Calculated properties

* Cs4Mg2SnSi (Amm2, orthorhombic): BEEF-vdW mean electron mass 0.16 electron masses
* TaMn4Al3 (P4/mmm), (110) surface, 10.6 Å film: HISS theoretical band gap 0.00 eV
* Fr2Te3 (Cc, monoclinic): DD-RSH-CAM theoretical widest gap near the Fermi level 1.061 eV, theoretical gap between filled and empty levels 1.061 eV
* Ti6AuAs2 (P31m, trigonal), point defect V_Ti× (11-fold site), 27-atom supercell: HSE12s+SOC (remark: doubtful: a label or description may not fit the structure that was computed) density of states within about 0.4 eV of the Fermi level 0.621 states/eV per atom
* LaIrGe2Si (I4mm, tetragonal), point defect Si_Ge×, 25-site supercell, all Δμ = 0 relative to the elemental phases: r2SCAN+D3(BJ) defect formation energy -0.22 eV
* ScHf6N8 (Fm-3m), neutral N vacancy (5-fold site), 60-atom cell: r²SCAN mean outward shift of the defect site's first shell of neighbours 0.098 Å, largest shift of a host atom 0.124 Å
* B2 MnPd (Pm-3m, cubic): r²SCAN lattice constant a 3.107 Å [measured: a = 3.16 Å (β, CsCl type, approximate)]
* Ba3In2O4S2 (I4/mmm, tetragonal), (101) surface, 8.4-Å-thick slab: r²SCAN electron affinity 3.79 eV
* Cs4KRb3Hg4Te4 (P222, orthorhombic): r²SCAN volume 42.4 Å³ per atom
* MgHg3Zn2S6 (Cm, monoclinic), point defect V_S× (next to 3 Hg and 1 Mg), 36-atom supercell: HSE12 theoretical widest gap near the Fermi level 2.744 eV, theoretical gap between filled and empty levels 2.744 eV
* MgTi2Ga2 (P4/mbm, tetragonal): PET-MAD-S 1.6 (machine-learned potential) bulk modulus 94 GPa
* ordered Cd0.25Zn0.75S (Cm, monoclinic), (010) surface, 3.9-Å-thick slab: LDA theoretical band gap 2.88 eV [measured: Cd0.25Zn0.75S (alloy, P63mc): band gap 3.2 eV (film, optical absorption)]
* ScBiRu2O6 (R3, rhombohedral), point defect Hf_Sc, site fraction 1/4: GGA-PBEsol (remark: doubtful: it relaxed to a cell whose proportions differ from the given one's by over 8%) substitution energy 0.16 eV
* ScZrRh2 (Fm-3m, cubic), (110) surface, 11.4-Å-thick slab: HSE theoretical band gap 0.00 eV
* SnHfSi2O7 (C2, monoclinic): SevenNet-l3i5 (machine-learned potential) energy of formation -2.68 eV per atom
* tetragonal Ba2CoSi2O7: TASK largest spin moment on one atom 2.711 μB